We ran r2SCAN on the SmCoGe2 (131) surface in Cmcm, no. 63 (remark: on (131), with the saddle 0.15 eV below the gas) and found that its NH3 dissociation barrier starting from the gas-phase molecule at the r2SCAN level is 0.00 eV.
We ran r2SCAN+rVV10 on Hf4C3Sb in P63/mmc, no. 194 and found that its calculated bandgap is 0.0 eV.
When Mg2Au in Pnma is calculated with r2SCAN, the ΔE_f is -0.5 eV atom⁻¹.
We ran r2SCAN on the Rh3B (023) surface in Cmcm, no. 63 and found that its surface energy is 2.1 J m-2.
When Sr4CoNbO8 in Cmmm, no. 65 is calculated with r2SCAN+rVV10, the magnetic moment is 0.0 μB per atom.
When cubic sodium wolframate is calculated with r2SCAN0, the magnetic moment is 0.0 μB per atom.
When the Sc2BiTe (10-12) surface in P63/mmc, no. 194 is calculated with r2SCAN, the surface energy is 0.7 J m-2.
We ran HSE06 on dolomite-type barium titanium borate in R-3, no. 148 and found that its calculated smallest direct band-gap energy E_g,dir is 4.36 eV, its ρ_calc is 4.16 g/cm³ and its energy above the lowest-energy combination of other phases is 1 meV atom⁻¹.
We ran r2SCAN+DMFT at 600 K with a fixed double counting on MnPtSb in F-43m (double counting: fixed, kelvin: 600) and found that its DMFT magnetic-ion character of the band-edge states (lesser of the two edge values, 0 if there is no gap or a broad band defines it) is 0.00 %.
When ScInO3 in R3c, no. 161 is calculated with HSE06, the magnetic moment is 0.0 μB per atom.
When CuAsTe in Pnma, no. 62 is calculated with PBEsol, the ΔE_f is 0.0 eV atom⁻¹.
We ran r2SCAN on TmFe3Si2 in P6/mmm, no. 191 (remark: 4f moments left out) and found that its magnetic moment is 0.0 μB per atom.
When the (100) surface of NdMn4Al8 in I4/mmm is calculated with RPBE, the ΔE_N (RPBE) is -1.04 eV.
We ran B3LYP on NaCu7P8N16 in I-4, no. 82 and found that its calculated bandgap is 4.0 eV.
When Ca7Ce8Re8AuH48 in R3m is calculated with r2SCAN (remark: the magnetic order is undecided), the maximum magnetic moment on an individual atom is 0.87 μ_B, the spontaneous magnetization is 0.08 T and the ferromagnetic stabilization energy relative to the lowest competing magnetic order is 0.0 meV per magnetic atom.
When the TiTaAl6 (001) surface in P4/mmm, no. 123 is calculated with r2SCAN, the surface energy is 2.1 J m-2.
When NdCu3S3 in P-31m, no. 162 is calculated with r2SCAN (remark: 4f levels left out), the calculated bandgap is 1.2 eV.
We ran OFR2 on WNiP in P-62m, no. 189 and found that its ΔE_f is -0.3 eV atom⁻¹.
When a (211) slab of CoB (cobalt monoboride) in Pnma, no. 62 (no spin) is calculated with r2SCAN, the surface energy is 2.8 J m-2.
When BiScS3 in Pnma, no. 62 is calculated with r2SCAN+rVV10, the shear modulus G is 24 GPa and the Young's modulus is 61 GPa.
We ran r2SCAN on Co2MnIn in Fm-3m, no. 225 and found that its ΔE_f is 0.0 eV atom⁻¹.
We ran r2SCAN on YHf3O in Pm-3m, no. 221 and found that its ΔE_f is -0.9 eV atom⁻¹.
When FeGa7Al24N32 in Cm, no. 8 is calculated with r2SCANh, the ΔE_f is -1.4 eV atom⁻¹.
When the (11-20) surface of In3VO6 in R-3 is calculated with r2SCAN+U, the ΔE_H* (anion site) is -0.70 eV.
We ran HSE06 on NaAsS2 in P21/c and found that its calculated smallest direct band-gap energy E_g,dir is 1.93 eV and its calculated E_g^SOC is 1.93 eV. Measurements on it find a band gap of 2.23 eV.
We ran HSE06 on Ag2MgSiSe4 in I-42m, no. 121 and found that its calculated smallest direct band-gap energy E_g,dir is 1.85 eV, its calculated E_g^SOC is 1.77 eV, its ρ_calc is 4.78 g/cm³ and its energy above the lowest-energy combination of other phases is 21 meV atom⁻¹.
When Ni8P3 in R-3c, no. 167 is calculated with r2SCAN, the ρ_calc is 8.09 g/cm³, the energy above the lowest-energy combination of other phases is 2 meV atom⁻¹, the E_coh is 4.77 eV atom⁻¹ and the N(E_F) is 0.37 per eV per atom.
When Bi2SbTe3 in P-3m1, no. 164 is calculated with rev-vdW-DF2, the ΔE_f is -0.2 eV atom⁻¹.
When Sc6As5Te in C2/m is calculated with r2SCAN, the shear modulus G is 60 GPa and the Young's modulus is 146 GPa.
When the orthorhombic MnNiGe (100) surface in Pnma, no. 62 is calculated with r2SCAN, the surface energy is 1.4 J m-2.
When 2Ha-tantalum(IV) selenide (no spin) is calculated with r2SCAN+rVV10, the volume is 22 Å^3/atom. In experiments on TaSe2 (P63/mmc), the volume is 21.58 Å³/atom (diffraction).
When TiAs in P63/mmc is calculated with r2SCAN, the magnetic moment is 0.0 μB per atom.